Simulation summary

Within the Bethe-Salpeter equation (on r²SCAN's bands), Rb2AlH2F3 (Cmmm) (gap: G0W0) is found to have a BSE binding energy of the lowest singlet exciton of 1.521 eV, an E(first bright exciton) − E(S1) of 0.000 meV, a splitting between the lowest singlet and the first non-dark singlet of 0.000 meV, a total oscillator strength density of the lowest-lying bright exciton of 1.49 per nm³, a polarization-maximized oscillator strength of the lowest bright excitonic transition of 4.5 per nm³ and an exciton singlet–triplet splitting of 618.5 meV.

rhombohedral perovskite BiAlO3 was studied in the Bethe-Salpeter equation (on r²SCAN's bands), where its BSE binding energy of the lowest singlet exciton equals 0.179 eV, its exciton singlet–triplet splitting equals 24.9 meV, its polarization-maximized oscillator strength of the lowest bright excitonic transition equals 2.2 per nm³, its total oscillator strength density of the lowest-lying bright exciton equals 1.45 per nm³, its splitting between the lowest singlet and the first non-dark singlet equals 0.000 meV and its E(first bright exciton) − E(S1) equals 0.000 meV.

GaVO4 (I-4) was studied in the Bethe-Salpeter equation (on r²SCAN's bands), where its BSE binding energy of the lowest singlet exciton equals 2.468 eV, its exciton singlet–triplet splitting equals 267.8 meV and its splitting between the lowest singlet and the first non-dark singlet equals 0.000 meV.

Rb3Y(BO3)2 (Pnnm) was studied in the Bethe-Salpeter equation (on r²SCAN's bands), where its BSE binding energy of the lowest singlet exciton equals 0.740 eV, its splitting between the lowest singlet and the first non-dark singlet equals 516 meV and its exciton singlet–triplet splitting equals 38.8 meV.

Zr3GeO8 (I-42m) was studied in the Bethe-Salpeter equation (on r²SCAN's bands), where its BSE binding energy of the lowest singlet exciton equals 0.750 eV, its splitting between the lowest singlet and the first non-dark singlet equals 0.000 meV and its exciton singlet–triplet splitting equals 42.8 meV.

Within the Bethe-Salpeter equation (on r²SCAN's bands), layered perovskite Ca3Ti2O7 is found to have a BSE binding energy of the lowest singlet exciton of 0.531 eV, an exciton singlet–triplet splitting of 17.5 meV, a polarization-maximized oscillator strength of the lowest bright excitonic transition of 0.6 per nm³, a total oscillator strength density of the lowest-lying bright exciton of 0.21 per nm³, a splitting between the lowest singlet and the first non-dark singlet of 105 meV and an E(first bright exciton) − E(S1) of 105 meV.

SrBiO3 (P2_1/c) was studied in the Bethe-Salpeter equation (on r²SCAN's bands), where its BSE binding energy of the lowest singlet exciton equals 0.212 eV, its exciton singlet–triplet splitting equals 52.7 meV, its polarization-maximized oscillator strength of the lowest bright excitonic transition equals 5.0 per nm³, its total oscillator strength density of the lowest-lying bright exciton equals 1.68 per nm³, its splitting between the lowest singlet and the first non-dark singlet equals 0.000 meV and its E(first bright exciton) − E(S1) equals 0.000 meV.

In6WO12 (R-3) was studied in the Bethe-Salpeter equation (on r²SCAN's bands), where its BSE binding energy of the lowest singlet exciton equals 0.471 eV and its splitting between the lowest singlet and the first non-dark singlet equals 193 meV.

Mg2RuH6 (Fm-3m) was studied in the Bethe-Salpeter equation (on r²SCAN's bands), where its BSE binding energy of the lowest singlet exciton equals 0.629 eV and its splitting between the lowest singlet and the first non-dark singlet equals 629 meV.

Pr2O2Se (P-3m1) was studied in the Bethe-Salpeter equation (on r²SCAN's bands), where its BSE binding energy of the lowest singlet exciton equals 0.256 eV, its exciton singlet–triplet splitting equals 28.5 meV and its splitting between the lowest singlet and the first non-dark singlet equals 0.000 meV.

SnWO4 (Pnna) was studied in the Bethe-Salpeter equation (on r²SCAN's bands), where its BSE binding energy of the lowest singlet exciton equals 0.321 eV, its exciton singlet–triplet splitting equals 26.5 meV and its splitting between the lowest singlet and the first non-dark singlet equals 45 meV.

Within the Bethe-Salpeter equation (on r²SCAN's bands), Sm3WO6Cl3 (P6_3/m) is found to have a BSE binding energy of the lowest singlet exciton of 0.863 eV, an exciton singlet–triplet splitting of 294.0 meV, a polarization-maximized oscillator strength of the lowest bright excitonic transition of 1.4 per nm³, a total oscillator strength density of the lowest-lying bright exciton of 0.47 per nm³, a splitting between the lowest singlet and the first non-dark singlet of 11 meV and an E(first bright exciton) − E(S1) of 11 meV.

K2Te3 (Pnma) was studied in the Bethe-Salpeter equation (on r²SCAN's bands), where its BSE binding energy of the lowest singlet exciton equals 0.284 eV, its exciton singlet–triplet splitting equals 152.6 meV and its splitting between the lowest singlet and the first non-dark singlet equals 0.000 meV.

RbIF4 (I4/mcm) was studied in the Bethe-Salpeter equation (on r²SCAN's bands), where its BSE binding energy of the lowest singlet exciton equals 3.179 eV, its exciton singlet–triplet splitting equals 867.2 meV, its polarization-maximized oscillator strength of the lowest bright excitonic transition equals 1.1 per nm³, its total oscillator strength density of the lowest-lying bright exciton equals 0.73 per nm³, its splitting between the lowest singlet and the first non-dark singlet equals 2083 meV and its E(first bright exciton) − E(S1) equals 2083 meV.

Ga2TeS2 (I4_1md) (gap: HSE06) was studied in the Bethe-Salpeter equation (on r²SCAN's bands), where its BSE binding energy of the lowest singlet exciton equals 0.3008 eV, its E(first bright exciton) − E(S1) equals 205 meV, its splitting between the lowest singlet and the first non-dark singlet equals 113 meV, its total oscillator strength density of the lowest-lying bright exciton equals 0.86 per nm³ and its polarization-maximized oscillator strength of the lowest bright excitonic transition equals 1.3 per nm³.

phenacite-type Zn2GeO4 was studied in the Bethe-Salpeter equation (on r²SCAN's bands), where its BSE binding energy of the lowest singlet exciton equals 0.406 eV, its polarization-maximized oscillator strength of the lowest bright excitonic transition equals 1.5 per nm³, its total oscillator strength density of the lowest-lying bright exciton equals 0.51 per nm³, its splitting between the lowest singlet and the first non-dark singlet equals 59 meV and its E(first bright exciton) − E(S1) equals 59 meV.

Within the Bethe-Salpeter equation (on r²SCAN's bands), zinc-blende MgSe (F-43m) is found to have a BSE binding energy of the lowest singlet exciton of 0.174 eV, an E(first bright exciton) − E(S1) of 0.000 meV, a splitting between the lowest singlet and the first non-dark singlet of 0.000 meV, a total oscillator strength density of the lowest-lying bright exciton of 1.96 per nm³, a polarization-maximized oscillator strength of the lowest bright excitonic transition of 2.0 per nm³ and an exciton singlet–triplet splitting of 15.1 meV.

Within the Bethe-Salpeter equation (on r²SCAN's bands), strontium hexaaluminate (SrAl12O19) is found to have a BSE binding energy of the lowest singlet exciton of 0.403 eV, a splitting between the lowest singlet and the first non-dark singlet of 273 meV and an E(first bright exciton) − E(S1) of 318 meV.

AgScO2 (P63/mmc) (gap: HSE06) was studied in the Bethe-Salpeter equation (on r²SCAN's bands), where its BSE binding energy of the lowest singlet exciton equals 0.263 eV, its E(first bright exciton) − E(S1) equals 94 meV, its splitting between the lowest singlet and the first non-dark singlet equals 94 meV, its total oscillator strength density of the lowest-lying bright exciton equals 11.71 per nm³ and its polarization-maximized oscillator strength of the lowest bright excitonic transition equals 17.6 per nm³.

Ga2Sb2C4N2H16S7 (C2/c) was studied in the Bethe-Salpeter equation (on r²SCAN's bands), where its BSE binding energy of the lowest singlet exciton equals 0.649 eV, its exciton singlet–triplet splitting equals 329.1 meV, its polarization-maximized oscillator strength of the lowest bright excitonic transition equals 0.6 per nm³, its total oscillator strength density of the lowest-lying bright exciton equals 0.19 per nm³, its splitting between the lowest singlet and the first non-dark singlet equals 0.000 meV and its E(first bright exciton) − E(S1) equals 0.000 meV.

When Al2O3 (R-3c) is measured, the exciton binding is 0.13 eV (from a model of the critical points, by vacuum ultraviolet spectroscopy). theta-Al2O3 (C2/m) was studied in the Bethe-Salpeter equation (on r²SCAN's bands), where its BSE binding energy of the lowest singlet exciton equals 0.590 eV, its exciton singlet–triplet splitting equals 123.7 meV, its polarization-maximized oscillator strength of the lowest bright excitonic transition equals 5.1 per nm³, its total oscillator strength density of the lowest-lying bright exciton equals 1.70 per nm³, its splitting between the lowest singlet and the first non-dark singlet equals 0.000 meV and its E(first bright exciton) − E(S1) equals 0.000 meV.

Within the Bethe-Salpeter equation (on r²SCAN's bands), LiTmSiO4 (Pnma) is found to have a BSE binding energy of the lowest singlet exciton of 0.744 eV, a splitting between the lowest singlet and the first non-dark singlet of 285 meV and an E(first bright exciton) − E(S1) of 285 meV.

Within the Bethe-Salpeter equation (on r²SCAN's bands), Sr2PO3N (Pnma) is found to have a BSE binding energy of the lowest singlet exciton of 0.519 eV and a splitting between the lowest singlet and the first non-dark singlet of 59 meV.

Within the Bethe-Salpeter equation (on r²SCAN's bands), ZnGeTeO6 (P312) is found to have a BSE binding energy of the lowest singlet exciton of 0.283 eV, a polarization-maximized oscillator strength of the lowest bright excitonic transition of 0.7 per nm³, a total oscillator strength density of the lowest-lying bright exciton of 0.233 per nm³, a splitting between the lowest singlet and the first non-dark singlet of 0.000 meV and an E(first bright exciton) − E(S1) of 0.000 meV.

Li6Si2O7 (P-42_1m) was studied in the Bethe-Salpeter equation (on r²SCAN's bands), where its BSE binding energy of the lowest singlet exciton equals 1.370 eV, its exciton singlet–triplet splitting equals 195.6 meV, its polarization-maximized oscillator strength of the lowest bright excitonic transition equals 0.196 per nm³, its total oscillator strength density of the lowest-lying bright exciton equals 0.13 per nm³, its splitting between the lowest singlet and the first non-dark singlet equals 94 meV and its E(first bright exciton) − E(S1) equals 249 meV.

Li2Ti4O9 (P-3c1) was studied in the Bethe-Salpeter equation (on r²SCAN's bands), where its BSE binding energy of the lowest singlet exciton equals 0.793 eV, its E(first bright exciton) − E(S1) equals 0.000 meV, its splitting between the lowest singlet and the first non-dark singlet equals 0.000 meV, its total oscillator strength density of the lowest-lying bright exciton equals 2.53 per nm³, its polarization-maximized oscillator strength of the lowest bright excitonic transition equals 3.8 per nm³ and its exciton singlet–triplet splitting equals 72.2 meV.

CaFe2O4-type SrIn2O4 (gap: HSE06) was studied in the Bethe-Salpeter equation (on r²SCAN's bands), where its BSE binding energy of the lowest singlet exciton equals 0.228 eV, its E(first bright exciton) − E(S1) equals 190 meV and its splitting between the lowest singlet and the first non-dark singlet equals 172 meV.

Within the Bethe-Salpeter equation (on r²SCAN's bands), Ba3GeO4 (Pmn2_1) is found to have a BSE binding energy of the lowest singlet exciton of 0.662 eV, an exciton singlet–triplet splitting of 795.1 meV, a polarization-maximized oscillator strength of the lowest bright excitonic transition of 6.1 per nm³, a total oscillator strength density of the lowest-lying bright exciton of 2.02 per nm³, a splitting between the lowest singlet and the first non-dark singlet of 0.000 meV and a splitting between the lowest singlet exciton and the first bright exciton of 0.000 meV.

Within the Bethe-Salpeter equation (on r²SCAN's bands), Mg2PtO4 (P4_322) is found to have a BSE binding energy of the lowest singlet exciton of 1.306 eV, an exciton singlet–triplet splitting of 394.3 meV, a polarization-maximized oscillator strength of the lowest bright excitonic transition of 0.2 per nm³, a total oscillator strength density of the lowest-lying bright exciton of 0.16 per nm³, a splitting between the lowest singlet and the first non-dark singlet of 221 meV and an E(first bright exciton) − E(S1) of 1250 meV.

Within the Bethe-Salpeter equation (on r²SCAN's bands), Sr4Al6O13 (I-43m) is found to have a BSE binding energy of the lowest singlet exciton of 1.143 eV, an exciton singlet–triplet splitting of 223.3 meV, a polarization-maximized oscillator strength of the lowest bright excitonic transition of 0.65 per nm³, a total oscillator strength density of the lowest-lying bright exciton of 0.65 per nm³, a splitting between the lowest singlet and the first non-dark singlet of 0.000 meV and an E(first bright exciton) − E(S1) of 0.000 meV.

Within the Bethe-Salpeter equation (on r²SCAN's bands), TiO(SO4) (C2/c) is found to have a BSE binding energy of the lowest singlet exciton of 1.217 eV, an exciton singlet–triplet splitting of 77.1 meV, a polarization-maximized oscillator strength of the lowest bright excitonic transition of 3.9 per nm³, a total oscillator strength density of the lowest-lying bright exciton of 1.30 per nm³, a splitting between the lowest singlet and the first non-dark singlet of 0.000 meV and an E(first bright exciton) − E(S1) of 0.000 meV.

NbSb3O8 (Pc) was studied in the Bethe-Salpeter equation (on r²SCAN's bands), where its BSE binding energy of the lowest singlet exciton equals 0.283 eV, its exciton singlet–triplet splitting equals 33.6 meV, its polarization-maximized oscillator strength of the lowest bright excitonic transition equals 0.4 per nm³, its total oscillator strength density of the lowest-lying bright exciton equals 0.14 per nm³, its splitting between the lowest singlet and the first non-dark singlet equals 0.000 meV and its E(first bright exciton) − E(S1) equals 0.000 meV.